* HFeO2 (space group P-1, #2), at p = 6 GPa: PBEsol+U net magnetic moment μ 0.00 μB per atom
* Mn-Fe-Co compound MnFe2Co3 (space group Pmmm, #47): PBEsol (remark: doubtful) net magnetic moment μ 0.77 μB per atom
* Nb-Ni-Sn compound NbNi4Sn (space group F-43m, #216), keeping the ZrNi4Sn lattice: rev-vdW-DF2 net magnetic moment μ 0.14 μB per atom
* Co3Cu (space group P-6m2): PBEsol net magnetic moment μ 1.15 μB per atom
* rocksalt thulium monoarsenide (space group Fm-3m, #225): PBEsol net magnetic moment μ 0.80 μB per atom
* Co4SO7 (space group I-4m2, #119): PBE+U net magnetic moment μ 0.00 μB per atom
* copper zinc oxide (CuZn5O6) (space group P3m1, #156): r2SCAN (remark: doubtful) net magnetic moment μ 0.08 μB per atom
* iron monoxide (space group R-3m, #166): PBEsol net magnetic moment μ 0.00 μB per atom
* potassium magnesium nickel fluoride (K2MgNiF6) (space group Fm-3m, #225), at p = 5 GPa: B3LYP net magnetic moment μ 0.20 μB per atom
* CoSbO4 (space group I-4m2), -0.8% biaxial strain in the (100) plane: PBEsol (remark: doubtful) net magnetic moment μ 0.17 μB per atom
* cobalt nickel cadmium nitride (Co3Ni3Cd2N2) (space group P4mm, #99): LDA net magnetic moment μ 0.31 μB per atom
* B2 FeCo (space group Pm-3m, #221): PW91 net magnetic moment μ 2.26 μB per atom; vs experiment: saturation moment per atom = 2.42 μB (ordered alloy)
* Ni2PClBr2, sheet, -3% uniaxial strain in its plane, at right angles to a shortest lattice vector: PBEsol net magnetic moment μ 0.19 μB per atom
* hafnium zirconium vanadium nitride (HfZr4VN6) (space group Pm, #6): r2SCAN net magnetic moment μ 0.01 μB per atom
* Li6SbFe5O12 (space group C2, #5): r2SCAN net magnetic moment μ 0.19 μB per atom
* chromium iron oxide (CrFeO3) (space group R32, #155): PBEsol net magnetic moment μ 0.00 μB per atom
* lithium strontium titanium hydride (LiSrTiH6) (space group F-43m, #216), uniaxial strain ∥ [111]: -1%: HSE06 net magnetic moment μ 0.11 μB per atom
* FeSr2O3F (space group P4/nmm, #129), FM: WC net magnetic moment μ 0.59 μB per atom
* Fe-Co-Pd-Ni compound FeCoPdNi (space group Pmmm, #47): PBE net magnetic moment μ 1.38 μB per atom; vs experiment: Fe0.25Co0.25Ni0.25Pd0.25 (alloy, Fm-3m): saturation moment per atom = 1.458 μB (50 K, isothermal magnetization curve)
* gadolinium rhenium silicide (GdRe4Si6) (space group I-42m, #121): PBE+U net magnetic moment μ 0.00 μB per atom
* Fe4RhCo3 (space group P4/mmm), at 6 GPa: PBEsol net magnetic moment μ 2.16 μB per atom
* lead titanium manganese oxide (Pb2TiMnO6) (space group Fm-3m, #225): PBEsol (remark: not the ground state) net magnetic moment μ 0.30 μB per atom
* α-sodium iridate, uniaxial strain ∥ [010]: +2.4%: HSEsol net magnetic moment μ 0.17 μB per atom
* FeLiNO4 (space group P212121, #19): PBE+U net magnetic moment μ 0.00 μB per atom
* cadmium manganese telluride (CdMnTe2) (space group Cmmm, #65), -1% equibiaxial strain in (100): PBEsol net magnetic moment μ 0.00 μB per atom
* Na4Cr4PAs3 (space group Pmm2), +2.4% uniaxial strain along [001]: PBEsol net magnetic moment μ 0.73 μB per atom
* Au2Zr2MnF14 (space group C2/m): r2SCAN net magnetic moment μ 0.26 μB per atom
* Co (space group I4/mmm): MS2 net magnetic moment μ 1.85 μB per atom; vs experiment: Co (P63/mmc): saturation moment per atom = 1.74 μB (0 K)
* manganese zirconium titanium oxide (Mn2ZrTiO6) (space group R3, #146), +3.6% equibiaxial strain in (0001): mBJ (remark: not the ground state) net magnetic moment μ 1.00 μB per atom
* MnCoCuPb (space group F-43m): WC net magnetic moment μ 1.11 μB per atom
* Fe (space group I4/mmm), +1.6% uniaxial strain along [100], other dimensions held: PBEsol net magnetic moment μ 0.00 μB per atom; vs experiment: Fe (bct, I4/mmm): saturation moment per atom = 2.2 μB (40 K, 0.8 nm film on MgO(001), Au capped, polarised neutron reflection)
* Mn2Ag4GaPb (space group R-3m): PBE net magnetic moment μ 1.05 μB per atom